First-principles data

* barium iridium germanide Ba3Ir4Ge16 (space group Fmmm), neutral germanium vacancy (V_Ge) (site 1 of 4), 46 atoms per supercell, pure elements as reference: PET-OMAD-S (machine-learned potential) formation energy 0.97 eV
* GaTa2C MAX phase (space group P63/mmc), silver atom occupying a tantalum lattice site (Ag_Ta), 1 out of 16: r2SCAN+rVV10 electronic DOS in a window of about ±0.4 eV centered on the Fermi energy 0.328 states/eV per atom
* potassium zinc phosphide KZnP (space group P63/mmc), (11-20)-oriented surface, 6.1 Å thick layer: PBEsol+D3(BJ) electron affinity 2.66 eV
* Cr2SbTe6 (11-20) surface (space group P-31m), 7.0 Å thick layer: hybrid DFT (HSE06) (remark: not the ground state) electronic DOS in a window of about ±0.2 eV centered on the Fermi energy 0.463 states/eV per atom, spin polarization near the Fermi level 17.80 %, largest atomic spin magnetic moment 3.243 μ_B
* magnesium iron rhodium germanide Mg2FeRh4Ge (space group P4/mmm), neutral iron vacancy (V_Fe), cell size N_atoms = 32: v2-sregTM electronic DOS in a window of about ±0.4 eV centered on the Fermi energy 0.407 states/eV per atom, spin polarization near the Fermi level 4.34 %, M_tot per cell 13.29 μ_B, largest atomic spin magnetic moment 3.316 μ_B
* Mg5STe3Se (space group Cm): DFT (PBEsol) E_f -1.00 eV/atom
* LaAuSi (space group P-6m2): DFT (PBEsol) electronic DOS in a window of about ±0.4 eV centered on the Fermi energy 0.691 states/eV per atom
* GaAgSeS (space group Pc): hybrid DFT (HSE06) calculated band-gap energy 1.94 eV; vs measured: GaAgSeS (alloy, I-42d): band gap 2.33 eV (nanostructure, UV-vis absorption edge extrapolation)
* Ti2SiN (space group P63/mmc), Bi substituting for Si, 1 in 8: r2SCAN+SOC electronic DOS in a window of about ±0.4 eV centered on the Fermi energy 0.496 states/eV per atom
* Pt-Cu compound Pt3Cu2 (space group R-3m): MEAM (force field) (remark: without LO-TO splitting) highest Γ-point phonon frequency 169 cm^-1
* Hf4Ti4C5 (space group R3m), Mo substituting for Ti (3-fold site), 25% Mo: DFT (PBEsol) electronic DOS in a window of about ±0.4 eV centered on the Fermi energy 0.364 states/eV per atom
* indium selenide In2Se (space group P63/mmc), neutral selenium vacancy (V_Se), cell size N_atoms = 24: AM05 electronic DOS in a window of about ±0.4 eV centered on the Fermi energy 0.359 states/eV per atom
* CuAcTeO6 (space group P312): BEEF-vdW m_e* 1.32 m₀
* Cd2OTe (space group I-42d), (110) surface, 6.1 Å film: TM calculated minimum direct band gap 1.016 eV
* lanthanum yttrium nitride La3YN4 (space group Pm-3m): MS-B86bl (remark: doubtful: the cell and its end members may not have kept one structure) mixing enthalpy with respect to Fm-3m LaN and Fm-3m YN 56.62 meV atom⁻¹
* Ni-Rh-Pd compound NiRh7Pd2 (space group C2): hybrid DFT (HSE06) (remark: doubtful: the cell isn't fully relaxed) total magnetic moment per atom 1.16 μB per atom
* sodium lithium rhodium hydride Na2LiRhH6 (space group Fm-3m): DFT (r2SCAN) cell parameter a 7.187 Å
* LaH2I (space group R-3m): r2SCAN+D3(BJ) calculated band-gap energy 2.58 eV
* CuTiGeSi (1 0 0) surface (space group P4/nmm), 3.6 Å thick layer: hybrid DFT (HSE06) electronic DOS in a window of about ±0.2 eV centered on the Fermi energy 0.307 states/eV per atom
* LuH2Br, neutral lutetium vacancy (V_Lu) in a sheet, 32 atoms per supercell, pure elements as reference: r2SCAN+rVV10 formation energy 6.83 eV
* barium gold arsenide BaAu4As2 (space group C2/m), (1 0 0)-oriented surface, 4.0 Å thick layer: PET-OMat-S (machine-learned potential) surface energy per unit area 0.51 J m-2
* Y-Zn-Ga compound Y3Zn2Ga4 (space group C2/m), hafnium atom occupying an yttrium lattice site (Hf_Y) (site 2 of 2), 1 out of 9: DFT (r2SCAN) substitutional energy 0.95 eV
* Li-Ac-Bi compound Li3AcBi2 (space group P-3m1): hybrid DFT (HSE06) E_f -0.88 eV/atom
* rubidium sodium manganese hydride Rb2NaMnH6 (space group P-3m1), (11-20)-oriented surface, 5.9 Å thick layer: r2SCAN+SOC VBM depth below vacuum 1.88 eV